DFT results

With DFT-LDA, we obtain for NaGaTe₂ (#122) (constrained to the CuGaTe₂ lattice) a theoretical electronic band gap of 1.89 eV.
Calculations on NiSi2 (Fm-3m) (-2.25% uniaxial strain along [001]) with r²SCAN yield an average volume per atom of 13.0 Å3/atom. Experiment gives unstrained NiSi2 (Fm-3m) a volume of 13.17 Å³/atom (diffraction).